Crystal; Symmetry; System; Method; Remark; Result; measured
rutile TiO2; P42/mnm; +2.4% biaxial strain in the (001) plane, other dimensions held; GFN1-xTB (tight binding); -; "total energy per atom referenced to zero strain 9.043 meV per atom; average in-plane normal stress (+ tensile, − compressive) 6.014 GPa"; -
ordered LaIn0.5Ga0.5O3; R3; -; DFT (PBEsol); -; lowest ω_opt(Γ) (< 0 if imaginary) 120.2 cm⁻¹; -
ordered Mg0.5Hg0.5S; R3m; -; DFT (PBEsol); -; volume 23.9 Å³/atom; -
bcc strontium; -; -; PET-OMAD-S (machine-learned potential); -; volume 51.1 Å³/atom; Sr (Fm-3m): volume 56.32 Å³/atom (diffraction)
potassium hexafluorobismuthate(V) (KBiF6); P4_2/mcm; -; DFT (PBEsol); -; "lattice parameter a 5.407 Å; c-axis lattice parameter 9.767 Å; ρ_calc 4.210 g/cc; mean nearest-neighbor separation 2.091 Å; shortest F–neighbor distance in the first coordination shell 2.016 Å; largest F–ligand distance in the first coordination shell 2.026 Å"; -
ZrNb5N6; P-6m2; -; optB88-vdW; doubtful: it includes the strain energy of another functional's geometry; heat of formation -1.40 eV atom⁻¹; -
Mg2Ag3VO6; Fddd; -; PBE+U; -; volume 11.7 Å³/atom; -
K2SbNbO6; Fm-3m; -; PW91; -; calculated band gap 2.34 eV; -